Calculated properties

orthorhombic V-Pt-In compound VPtIn (space group Amm2) / PBE / lattice constant a 2.939 Å / b lattice parameter 13.50 Å / cell length c 7.784 Å
CsCl-type TlBr / PBEsol / lattice constant a 3.908 Å / ρ 7.908 g/cc / ⟨d_NN⟩ 3.385 Å [measured: a = 3.97 Å (CsCl type, 298 K), density 7.462 g/cm³]
Mo3Co (space group Pm-3n) / LDA / calculated E_g 0.00 eV
monoclinic SiGe (space group Cm), (001) biaxial strain, ε = +1% / GFN1-xTB (tight binding) (remark: doubtful: the gap is so narrow that the bands may be inverted) / hole effective mass (harmonic mean over directions) 0.183 m0
tetragonal barium tantalum tin oxide Ba2TaSnO6 (space group P4/mmm), (100) biaxial strain, ε = +1.2% / PBEsol / calculated E_g 0.00 eV
monoclinic gadolinium iron silicide Gd3FeSi3 (space group C2/m) / PBE+U / magnetic moment 3.15 Bohr magnetons per atom
hexagonal hafnium manganese germanide HfMnGe (space group P-62m), uniaxial strain ∥ [0001]: +1.5%, transverse dimensions constant / WC / calculated E_g 0.00 eV
hexagonal platinum silicide PtSi (space group P63mc) / PBEsol (remark: doubtful: it includes the strain energy of another functional's geometry) / structural energy difference relative to the Pnma form 416.0 meV atom⁻¹
cubic Zr-In compound ZrIn (space group Pm-3m) / PBE / density of states within about 0.2 eV of the Fermi energy 1.276 states/eV per atom / ⟨v_F⟩ 3.196 10⁵ m/s
monoclinic tungsten molybdenum oxide WMo3O12 (space group Pm), -1.5% equibiaxial strain in (001), other strain components zero / PBE / hole effective mass (harmonic mean over directions) 1.709 m0
trigonal Hf2ZrSe4Te2 (space group P3m1) / r2SCAN+D3(BJ) / V/N 26.9 Å3/atom
GeSi2N4 (space group Pm), +1.12% shear strain between [001] and [010] / PBEsol / total energy per atom referenced to zero strain 0.372 meV atom⁻¹ / shear stress 0.939 GPa
tetragonal Fe-Co-Ni compound Fe3CoNi2 (space group P4/mmm) / PBE / V/N 11.3 Å3/atom
CoNi2Al6 (space group I4/mmm) / PW91 / E_f -0.44 eV/atom
rutile TiO2, +1% equibiaxial strain in (001), other strain components zero / LDA (remark: without LO-TO splitting) / highest optical phonon frequency at Γ 799 cm-1 [measured: unstrained TiO2 (rutile, P42/mnm): highest zone-centre phonon 826 cm⁻¹ (Raman)]
Ga3Sb2As (space group P3m1) / PBE / density of states within about 0.2 eV of the Fermi energy 0.031 states/eV per atom
monoclinic hafnium titanium ruthenium oxide HfTi2RuO8 (space group Pm) / PBEsol / magnetic moment 0.04 Bohr magnetons per atom
monoclinic gallium aluminum oxide Ga3AlO6 (space group Cm), ε_[010] = -2%, uniaxial / PBEsol / hole effective mass (harmonic mean over directions) 3.687 m0 / total energy per atom referenced to zero strain 3.901 meV atom⁻¹ / uniaxial tensile stress (negative in compression) -5.907 GPa
Co2Ge (space group P63/mmc), at 6 GPa / PBEsol / calculated E_g 0.00 eV [measured: Co2Ge (hexagonal, P63/mmc) at ambient pressure: band gap 0 eV (metallic, no gap)]
monoclinic niobium tungsten hafnium oxide NbWHf2O8 (space group Cm) / LDA (remark: doubtful: it includes the strain energy of another functional's geometry) / E_f -3.13 eV/atom
trigonal In2AlN2As (space group P3m1) / r2SCAN / density of states within about 0.2 eV of the Fermi energy 0.179 states/eV per atom
trigonal cadmium mercury telluride CdHgTe2 (space group P3m1) / PBE / frequency of the lowest Γ-point optical mode (negative values denote imaginary frequencies) 21.56 cm-1
LiFe6Ge4 (space group R-3m), -0.75% biaxial strain in the (0001) plane / PBEsol / strain perpendicular to the (0001) plane 0.476 %
TiCo2Al2 (space group I4/mmm) / PET-OMat-S (machine-learned potential) / E_f -0.33 eV/atom
trigonal Zn2SSe (space group P3m1) / HSE06 / calculated smallest valence-to-conduction band gap at the same k-point 2.456 eV
hexagonal Ni-Co-Al compound Ni3Co3Al2 (space group P-6m2) / SevenNet-l3i5 (machine-learned potential) / frequency of the lowest Γ-point optical mode (negative values denote imaginary frequencies) 81.53 cm-1
trigonal mercury zinc sulfide Hg2ZnS3 (space group P3m1) / PBE (remark: doubtful: the k-mesh, or the interpolation on it, may be too coarse) / bulk modulus B 54 GPa
Hf3CN2 (space group P21/m), -1% biaxial strain in the (001) plane / r2SCAN / V/N 11.7 Å3/atom
cubic scandium titanium nitride ScTi3N4 (space group Pm-3m) / PBEsol / density of states within about 0.2 eV of the Fermi energy 0.393 states/eV per atom / Hill-averaged shear modulus G_H 183.8 GPa / isotropic Young's modulus in the Voigt–Reuss–Hill (VRH) scheme 451.1 GPa / elastic stiffness constant C11 554.3 GPa / elastic stiffness constant C12 135.7 GPa / elastic stiffness constant C44 168.6 GPa
hexagonal tungsten silicide WSi2 (space group P6/mmm) / optB88-vdW / density of states within about 0.2 eV of the Fermi energy 0.406 states/eV per atom / ⟨v_F⟩ 8.145 10⁵ m/s / structural energy difference relative to the P6222 form 599.8 meV atom⁻¹
Re2Se3Te (space group P3m1) / optB88-vdW / density of states within about 0.2 eV of the Fermi energy 1.055 states/eV per atom
orthorhombic Ti-Co-Cu compound TiCoCu (space group Imma) / r2SCAN+rVV10 / calculated E_g 0.00 eV